Calculated properties

When a (101̄4)-oriented Sn₃Sr₂Zn surface in P6₃/mmc is calculated with DFT-r2SCAN, the E_vac − E_F is 3.8 eV.
Measurements on ZnS (F-43m) find a volume of 19.78 Å³/atom (diffraction). We ran DFT-r2SCAN on zinc-blende ZnS in F4̄3m and found that its volume per atom is 20 A^3/atom.
When BaBiCeO₆Sr in P1̄ is calculated with r²SCAN+rVV10, the formation energy is -2.7 eV atom⁻¹.
When Cu₇Dy₃Si₄ in C2/m is calculated with DFT-r2SCAN, the volume per atom is 15 A^3/atom.